DFT (PBE) predicts that EuRu4B4 (P42/nmc) has a net spin moment of 0.00 μ_B/atom.
DFT (PBE) gives t-zirconium(IV) oxide a bulk modulus K of 165 GPa. Experimentally, ZrO2 (P21/c) has a bulk modulus of 187 GPa (single crystal, average of single-crystal elastic constants from Brillouin scattering).
r2SCAN+U fit to orders, Monte Carlo predicts that MnO3V (Cmcm) (transition: Curie) has a Curie temperature from exchange parameters fitted to energies of magnetic configurations of 72 K. In the lab, MnO3V (triclinic ilmenite (phase I), P-1) shows a Curie temperature of 70 K.
r2SCAN+D4 predicts that F2Hg3 (I4/mmm) has a calculated density of 9.88 g/cm^3 and an E_compound − E_competing phases of 68 meV/atom.
DFT (r2SCAN) predicts that L21 Fe2GaTa has an atomic volume of 13.3 Å3/atom.
r2SCAN+rVV10 predicts that Ag2BaSnS4 (I222) has a net spin moment of 0.00 μ_B/atom.
hybrid DFT (HSE06) gives Ag3Bi2Cs3 (Cmcm) a calculated bandgap energy of 0.93 eV.
DFT (r2SCAN) gives H2NiSnSr (P63/mmc) a calculated density of 5.71 g/cm^3, an E_compound − E_competing phases of 60 meV/atom, an E_coh of 3.30 eV atom⁻¹ and an electronic DOS g(EF) of 0.48 per eV per atom.
r2SCAN+rVV10 gives Ba2CuO2Cl (R3m) a ΔHf of -2.35 eV atom⁻¹.
DFT (r2SCAN) predicts that KPtP (P213) has a net spin moment of 0.00 μ_B/atom.
HSE06+D3 gives C7H12N2Cl2 (Cmcm) a calculated Eg^dir of 4.80 eV and a calculated density of 1.33 g/cm^3.
DFT (r2SCAN) gives CaMgBeP2 (P3m1) an atomic volume of 19.0 Å3/atom.